Simulation summary

Compound & Symmetry & System & observed & Functional & Remark & Result \\
\hline
Sc6Bi2PS3 & C2/m & - & - & GGA-PBEsol & - & θ$_D$ from elastic constants 360.3 K \\
YRhTe & F-43m & - & - & r²SCAN & - & mean atomic volume 22.9 Å3/atom \\
Y$_2$GaTe & R$\bar{3}$m & - & - & optB88-vdW & - & formation energy from the elements -1.04 eV atom⁻¹ \\
BaZrN2 & P4/nmm & - & band gap = 1.97 eV (polycrystal, optical absorption edge) & HISS & - & calculated VBM–CBM gap 2.62 eV \\
Sr$_2$MgZn & P4/mmm & - & - & PET-OMat-S (machine-learned potential) & - & elastic modulus C$_{44}$ 18.71 GPa; Poisson's ratio from the Hill-averaged bulk and shear moduli 0.242; longitudinal sound velocity v$_l$ (polycrystalline) 3.480 km s⁻¹; polycrystalline shear wave velocity 2.030 km s⁻¹; θ$_D$ from elastic constants 208.7 K \\
MgCd$_2$S$_3$ & P3m1 & -3% (0001) biaxial strain, out-of-plane dimension fixed & - & HSE & - & calculated E$_g$^dir 2.612 eV \\
Ta$_2$V$_4$C$_3$ & P3m1 & - & - & GGA-PBEsol & doubtful & electron-phonon resistivity at 300 K 35.5 μΩ cm \\
RaAlO$_6$I & P312 & - & - & r²SCAN & doubtful & directionally averaged hole effective mass (harmonic mean) 2.467 m_0 \\
CaCoSn & P4/nmm & - & - & GGA-PBEsol & - & bulk modulus 57 GPa \\
CsInBr$_3$ & Imm2 & - & - & r²SCAN & - & effective mass of electrons 1.25 m_0 \\
InGa2BSb4 & Pm & - & - & MACE-MPA-0 (machine-learned potential) & - & bulk modulus 49 GPa \\
CsBiS2 & R-3m & - & - & MACE-MPA-0 (machine-learned potential) & without LO-TO splitting & highest-frequency Γ mode without LO–TO splitting 232 cm-1 \\
Cd$_2$Zn$_3$STe$_4$ & R3m & - & - & r²SCAN & without LO-TO splitting & highest-frequency Γ mode without LO–TO splitting 307 cm-1 \\
KS & Immm & - & KS (P-62m): density = 1.97 g/cm³ & r²SCAN & - & volumetric mass density 1.806 g/cc; mean distance to the closest neighbouring atom 2.666 angstrom; unit-cell parameter a 4.798 angstrom; b lattice parameter 6.516 angstrom; unit-cell parameter c 8.373 angstrom; average distance from the K site to its 5 nearest neighbors 3.206 angstrom \\
InNiVBr$_6$ & P312 & - & - & GGA-PBEsol & not the ground state & mean atomic volume 27.3 Å3/atom \\
K2OsO2BrCl3 & Fmm2 & - & - & r²SCAN & doubtful & effective mass of electrons 5.69 m_0 \\
RbY$_2$AgS$_4$ & P$\bar{6}$m2 & - & - & PBEsol+SOC & - & effective mass of electrons 0.68 m_0 \\
MgZnCdHgSe$_4$ & I$\bar{4}$ & - & - & GGA-PBEsol & doubtful & low-frequency dielectric constant 12.2 \\
CdSnCl$_6$ & R$\bar{3}$ & - & - & SevenNet-l3i5 (machine-learned potential) & - & bulk modulus 23 GPa \\
InAlO$_3$ & P2$_1$/m & - & - & HSE & - & mean atomic volume 12.4 Å3/atom \\
SrMgAuSiGe & C222$_1$ & - & - & AM05 & - & electronic density of states near the Fermi level (within about 0.4 eV) 0.237 states/eV per atom \\
LuMoO4I & C2/m & - & - & r²SCAN & - & formation energy from the elements -2.50 eV atom⁻¹ \\
Mg$_4$ZnS$_2$Se$_3$ & Imm2 & +1.5% (001) biaxial strain, out-of-plane dimension fixed & - & r²SCAN & - & calculated E$_g$^dir 3.073 eV \\
Ba$_5$In & P4/mmm & under biaxial strain of +2.4% in the (100) plane & - & GGA-PBEsol & - & mean atomic volume 53.1 Å3/atom \\
HfGeO$_4$ & I4$_1$/amd & - & - & r²SCAN & - & volumetric mass density 7.515 g/cc; mean distance to the closest neighbouring atom 1.804 angstrom; unit-cell parameter a 6.671 angstrom; unit-cell parameter c 6.258 angstrom; average bond length from Hf to its 8 closest atoms 2.202 angstrom \\
SnGe$_3$O$_6$ & R3 & pressure: 1.5 GPa & - & rVV10 & - & mean atomic volume 14.1 Å3/atom \\
CsIO3 & Pmn21 & - & CsIO3 (R3m): volume = 20.37 Å³/atom (296 K, diffraction) & r²SCAN & - & mean atomic volume 20.6 Å3/atom \\
Ag$_2$CdVS$_2$Te$_2$ & Fmm2 & - & - & r2SCAN+rVV10 & - & electronic density of states near the Fermi level (within about 0.2 eV) 0.210 states/eV per atom; spin polarization near the Fermi level 52.23 %; maximum atom-resolved spin moment 1.351 μB \\
Ba2Ir2Zn & Immm & - & - & LDA & - & electronic density of states near the Fermi level (within about 0.2 eV) 0.778 states/eV per atom \\
ScAsS$_2$ & P1 & - & - & r2SCANh & - & calculated E$_g$^dir 2.027 eV \\
Sr$_4$ZnIn & P4/mmm & - & - & PET-MAD-S 1.6 (machine-learned potential) & without LO-TO splitting & highest-frequency Γ mode without LO–TO splitting 109 cm-1 \\
BaAgAl$_6$ & P4/mmm & - & - & HSE & - & electronic density of states near the Fermi level (within about 0.2 eV) 0.260 states/eV per atom \\